Within HSE06, the (010) surface of In4GaP4As [Imm2] (4.1 Å film) is found to have a computed band gap Eg of 2.06 eV.
Within r2SCAN+rVV10, the intermetallic MgNbCo2 (110) surface [Fm-3m, cubic] (4.2 Å film) is found to have a computed band gap Eg of 0.00 eV.
A (11-20)-oriented surface of titanium indium sulfide (Ti2InS) [R3m, rhombohedral] (10.0 Å film) was studied in BEEF-vdW, where its computed band gap Eg equals 0.00 eV.
the intermetallic Nb3WMo2 (010) surface [Cm, monoclinic] (9.6 Å film) was studied in HSE06, where its computed band gap Eg equals 0.00 eV.
Within HISS, the Al2InB2As5 (010) surface [Cm, monoclinic] (5.6 Å film) is found to have a computed band gap Eg of 0.94 eV.
Within LDA, a (110) film of CaZnIn4 (about 13 Å thick (on the ordered crystal's own axes), with Li for the outermost Ca) is found to have a computed band gap Eg of 0.00 eV.
Within GGA-PBEsol, theta-Ga2Cu is found to have a computed band gap Eg of 0.00 eV.
the intermetallic Pt3AuZn4 (110) surface [P4/mmm, tetragonal] (6.0 Å film) was studied in HSE06, where its computed band gap Eg equals 0.00 eV.
Within HSE06+D3(BJ), a sheet of ZrMoS2Te2 [Cm] (2 layers) is found to have a computed band gap Eg of 0.00 eV.
Within r²SCAN, Ag2CdGeS4 [Pmn21] is found to have a computed band gap Eg of 1.06 eV. In the lab, Ag2CdGeS4 (Pna21) shows a band gap of 2.32 eV (UV/vis/NIR diffuse reflectance).
Within r2SCAN+rVV10, Pb2Sn2SeS2Te [Amm2] is found to have a computed band gap Eg of 0.21 eV.
the intermetallic MgSc3Fe2 (110) surface [P4/mmm, tetragonal] (8.8 Å film) was studied in GGA-PBEsol, where its computed band gap Eg equals 0.00 eV.
Zr2NbSe6 [C2/m] was studied in HSE06+D3(BJ), where its computed band gap Eg equals 0.00 eV.
Within HSE12s, intermetallic ScAgZn2 [Fm-3m, cubic] is found to have a computed band gap Eg of 0.00 eV.
Within GGA-PBEsol, Ir3Si [I4/mcm] is found to have a computed band gap Eg of 0.00 eV.
TiHfS2Se2 [C2/m, monoclinic] was studied in HSE06+D3, where its computed band gap Eg equals 0.66 eV.
A (111)-oriented surface of hafnium silicide (Hf3Si) [Pm-3m, cubic] (7.3 Å film) was studied in GAM, where its computed band gap Eg equals 0.00 eV.
Within GGA-PBEsol, the (100) surface of TiV2Mn [Immm] (5.8 Å film) is found to have a computed band gap Eg of 0.00 eV.
A (100)-oriented surface of barium palladium phosphide (BaPd2P4) [I4/mmm, tetragonal] (13.6 Å film) was studied in HSE06, where its computed band gap Eg equals 0.00 eV.
Within HSE06, the In4S3Se3 (100) surface [C2, monoclinic] (9.8 Å film) is found to have a computed band gap Eg of 1.57 eV.
Within GGA-PBEsol, the (101) surface of U3Si [I4/mcm] (4.8 Å film) is found to have a computed band gap Eg of 0.00 eV. When bulk U3Si (I4/mcm) is measured, the band gap is 0 eV (metallic, no gap).
Within HSE06, a (110)-oriented surface of platinum gallium germanide (PtGaGe) [F-43m, cubic] (8.4 Å film) is found to have a computed band gap Eg of 0.00 eV.
Within GGA-PBEsol, the intermetallic BaSr3Cu2 (110) surface [C2/m, monoclinic] (8.3 Å film) is found to have a computed band gap Eg of 0.00 eV.
A (110)-oriented surface of titanium ruthenium nickel germanide (Ti2RuNiGe2) [Pmn2_1, orthorhombic] (9.7 Å film) was studied in HSE06, where its computed band gap Eg equals 0.00 eV.